Compound & Space group & Case & Theory & Remark & Calculated smallest direct gap [eV] & measured \\
\hline
LiFeF$_{3}$ & Cmc2$_{1}$ & +2.4% biaxial strain parallel to (001), zero out-of-plane strain & DFT-LDA & doubtful: the gap is so narrow that the bands may be crossed or inverted & 0.036 & - \\
Al4SbP3 & P-43m & - & DFT (PBE) & - & 0.580 & - \\
Zn$_{2}$BiNbN$_{4}$ & Pm & +1.5% biaxial strain parallel to (010) & DFT (PBEsol) & - & 1.092 & - \\
SnBiSbS$_{4}$ & - & nanosheet & HSE06@PBE & - & 1.241 & - \\
1T-hafnium disulphide & - & -2% axial strain in the [1$\bar{1}$00] direction & HSE06@PBE & - & 2.753 & - \\
BiPSeTe$_{2}$ & - & nanosheet & HSE03 & - & 1.075 & - \\
Cs2PtBr6 & Fm-3m & on the lattice of Cs2PtI6 & DFT (r2SCAN) & - & 1.911 & - \\
Pb$_{4}$SSe$_{3}$ & P4/mmm & - & hybrid DFT (HSE06) & - & 0.513 & - \\
OsSbSe & P2$_{1}$/c & +1.6% biaxial strain parallel to (001) & PW91 & - & 1.204 & - \\
TlI (thallium(I) iodide) & - & nanosheet, both in-plane lattice constants changed by +1.5% & PBE0@PBE & - & 4.269 & - \\
HgZnS$_{2}$ & P3m1 & sheared by +4.5% between the [1$\bar{1}$00] and [11$\bar{2}$0] axes & HSE06@PBE & - & 1.186 & - \\
Hf4SSe7 & Cm & - & DFT (PBE) & - & 0.363 & - \\
BaAgAs & P6$_{3}$/mmc & +3% biaxial strain parallel to (10$\bar{1}$0), zero out-of-plane strain & HSEsol & - & 0.263 & - \\
SnZrS$_{4}$ & P$\bar{3}$m1 & - & PBE+D3(BJ) & - & 1.521 & - \\
α-B & R-3m & +2.4% shear strain between [1-100] and [0001] & GW (G0W0@PBE) & - & 2.252 & B (amorphous): smallest direct gap = 2.08 eV (298 K, onset of direct absorption, tentative assignment, 0.37 um film, optical absorption) \\
Ba$_{2}$LaTaO$_{6}$ & R$\bar{3}$ & -2.25% axial strain in the [0001] direction & HSE06@PBE & - & 5.430 & - \\
trigonal Se & P3221 & -1.6% biaxial strain in the (10-10) plane & PBE+D3(BJ) & - & 0.617 & unstrained Se (P3221): smallest direct gap = 1.95 eV (at an unstated temperature) \\
orthorhombic-I hafnia & Pbca & - & DFT (PBEsol) & - & 3.924 & HfO2 (monoclinic, P21/c): smallest direct gap = 5.61 eV (powder, 300 K, diffuse reflectance) \\
Al$_{3}$NPAs & P3m1 & - & PBEsol0 & - & 0.420 & - \\
cubic perovskite calcium hafnate & - & under 9 GPa pressure & HSE06@PBE & - & 5.943 & - \\
In$_{2}$AlP$_{2}$Sb & I$\bar{4}$m2 & - & DFT (PBE) & - & 0.254 & - \\
Ga2TeSe & R3m & -2.25% biaxial strain in the (0001) plane, other dimensions held & HSE06@PBE & - & 1.232 & GaTe0.5Se0.5 (alloy, monoclinic, C2/m): band gap = 1.8 eV (nanostructure, photoluminescence) \\
MoSTe & P6$_{3}$mc & - & GW (G0W0@PBE) & - & 1.663 & - \\
Ga$_{3}$Al$_{2}$N$_{5}$ & I$\bar{4}$m2 & +2% axial strain in the [100] direction & DFT (PBE) & - & 2.203 & Al0.4Ga0.6N (alloy, wurtzite, P63mc): band gap = 4.22 eV (film, 295 K, optical transmission) \\
Mg5ZnO6 & P31m & +2% biaxial strain in the (10-10) plane & HSE06@PBE & - & 4.665 & - \\
Zn8S5Se3 & P3m1 & +2% biaxial strain in the (0001) plane, other dimensions held & HSE06@PBE & - & 2.396 & - \\
InGaAs$_{2}$ & P3m1 & - & r2SCAN0 & - & 0.976 & Ga0.5In0.5As (alloy, F-43m): band gap = 0.72 eV (polycrystal, 300 K, direct, n = 5e16 to 2.5e18 cm-3, photoconductivity) \\
GeSb$_{2}$Se$_{4}$ & - & nanosheet & hybrid DFT (HSE06) & - & 0.641 & - \\
Ca2SSe & P-6m2 & - & TASK & - & 4.641 & - \\
Sn$_{2}$ZrTiO$_{6}$ & P4/mmm & - & SCAN & - & 1.514 & - \\
TiHfO$_{4}$ & Cmmm & - & GW (G0W0@PBE) & - & 3.897 & - \\
Sn3SSe5 & P3m1 & - & rev-vdW-DF2 & - & 0.721 & Sn3SSe5 (alloy, P-3m1): optical gap = 1.41 eV (300 K, piezoreflectance) \\